First-principles data

formula  space group  case  expt.  theory  remark  result
TaNb2MoAs8  Cm, monoclinic  -  -  PBEsol  -  density of states N(E) averaged over approximately E_F ± 0.4 eV 0.289 states/eV per atom
diamond (C)  -  (110) facet, 6.3 Å thick hydrogen-passivated film  -  PET-OMat-S (machine-learned potential)  -  excess energy per unit surface area vs. the bulk and free H2 molecules -0.993 J/m^2
ordered PtSe1.75Te0.25  -  Bi_{Se} (site 4 of 7) in a sheet, substituted fraction x = 1/14  -  PBEsol  -  cell length a 3.792 Å; b 6.568 Å; thickness excluding van der Waals radii 8.011 Å; average distance from the impurity site to the 3 nearest atoms 2.695 Å; per-atom area change ΔA/A_0 1.493 %
LiAuI4  P2_1/c, monoclinic  sheet, number of layers: 2  -  PBEsol+D3  -  EA 5.37 eV
IrAl  -  (110) film, about 11 Å thick, with W for the outermost Al  -  r²SCAN  -  density of states N(E) averaged over approximately E_F ± 0.2 eV 0.609 states/eV per atom
YTiAl2O6  R3, rhombohedral  Pb_{Al} (site 1 of 2), with 25% lead  -  PBEsol  doubtful: the cells may differ in a second way, such as a distortion that only some of them made, so their differences needn't come from the stated change  highest spin moment of any atom 0.190 Bohr magnetons
ordered PbS0.5Se0.5(11-20) surface  R-3m, rhombohedral  6.4-Å-thick slab  -  HSE06  doubtful: the step to a band edge, which was taken from another method's bands, may not hold here  electron work function 4.43 eV
orthorhombic ZnGeN2(100) surface  Pna2_1, orthorhombic  8.2-Å-thick slab  -  PBEsol  -  EA 4.40 eV
rock-salt GaN(001) surface  Fm-3m, cubic  10.6-Å-thick slab  -  r²SCAN  doubtful: it includes the strain energy of another functional's geometry  surface formation energy 1.10 J/m^2
InAlS3  R3c, rhombohedral  -  -  SevenNet-0 (machine-learned potential)  -  atomic volume 19.8 Å^3/atom
Si6Sn3GeC2  P3  -  -  PBEsol  -  atomic volume 19.1 Å^3/atom
BaSrF2ClI  Pm, monoclinic  -  -  PBEsol  -  average nearest-neighbor distance around Sr (CN = 4) 2.479 Å
BN  F-43m, cubic  -  volume = 5.91 Å³/atom (diffraction)  PBEsol  -  atomic volume 5.9 Å^3/atom
CdSiAs2  -  (11-20) film, slab thickness of about 8 Å, indexed in the ordered cell, As atoms nearest the surface replaced with Sb  -  PBE+D3(BJ)  -  EA 4.42 eV
Co2Al5(100) surface  C2/m, monoclinic  11.1-Å-thick slab  -  LDA  -  density of states N(E) averaged over approximately E_F ± 0.2 eV 0.546 states/eV per atom
InGa2Al3AsP5  Cm, monoclinic  -  -  GFN1-xTB (tight binding)  -  maximum zone-centre vibrational frequency of the computational cell 384.6 1/cm; E_mix (ref. InGa2Al3As6 and InGa2Al3P6, both Cm) -14.66 meV atom⁻¹
Ta2GaC MAX phase(10-10) surface  -  5.4-Å-thick slab  -  PBEsol  -  density of states N(E) averaged over approximately E_F ± 0.2 eV 0.453 states/eV per atom
InGa5Te6  Cm, monoclinic  sheet, 1-layer  -  r2SCAN+rVV10  doubtful: it includes the strain energy of another functional's geometry  E_f -0.35 eV per atom
LaIrGe3  I4mm  Si substituting for Ge (4-fold site), 16.7% Si  -  PBEsol  -  density of states N(E) averaged over approximately E_F ± 0.4 eV 0.309 states/eV per atom
Cs6TeSF2  Fm-3m, cubic  -  -  PBE  -  density 4.179 g cm⁻³; average nearest-neighbor distance ⟨d_NN⟩ 3.154 Å; cell length a 11.65 Å; average nearest-neighbor distance around Te (CN = 12) 4.119 Å; average nearest-neighbor distance around S (CN = 12) 4.119 Å
SrGaAl2Si  P-3m1  Au substituting for Ga, 1 in 8  -  PW91  -  density of states N(E) averaged over approximately E_F ± 0.4 eV 0.335 states/eV per atom
Ge2Sb2Se2Te2S  Cm, monoclinic  -  -  SevenNet-0 (machine-learned potential)  doubtful: the cell and its end members may not have kept one structure  E_mix (ref. Ge2Sb2Se2Te3 and Ge2Sb2Se2S3, both Cm) 14.21 meV atom⁻¹
Mg2CdZnO4  R3m  (11-20) surface, 7.8 Å film  -  HSE06  -  EA 4.20 eV
LaLuO3  P21/m  (010) surface, 3.8 Å film  bulk LaLuO3 (perovskite, Pnma): optical gap = 5.6 eV  PBE  -  computed minimum direct band gap 3.390 eV
MgTe  Fm-3m  (110) surface, 8.4 Å film  -  r²SCAN  -  surface formation energy 0.48 J/m^2
InBP2(11-20) surface  R3m, rhombohedral  5.4-Å-thick slab  -  PBE  -  valence band maximum below the vacuum level 4.26 eV
TiNiGe  Pnma  -  -  SevenNet-l3i5 (machine-learned potential)  -  atomic volume 14.0 Å^3/atom
MgGeO3  C2/m, monoclinic  -  MgGeO3 (R-3): highest zone-centre phonon = 722 cm⁻¹ (powder, Raman and infrared spectroscopy)  SevenNet-l3i5+D3(BJ) (machine-learned potential)  without LO-TO splitting  highest Γ-point phonon frequency 811 1/cm
Rh  -  neutral O_{i}, 27-atom simulation cell, with respect to the elemental phases  -  PBEsol  doubtful: it includes the strain energy of another functional's geometry  energy of formation 0.84 eV
HfWN2  P-6m2, hexagonal  -  -  PBEsol  -  density of states N(E) averaged over approximately E_F ± 0.4 eV 0.195 states/eV per atom
NbSeTe  P63mc  sheet, 1 layer  -  rev-vdW-DF2  -  density of states N(E) averaged over approximately E_F ± 0.2 eV 1.049 states/eV per atom
hexagonal WN(11-20) surface  P-6m2, hexagonal  4.3-Å-thick slab  -  PET-MAD-S 1.6 (machine-learned potential)  -  surface formation energy 2.25 J/m^2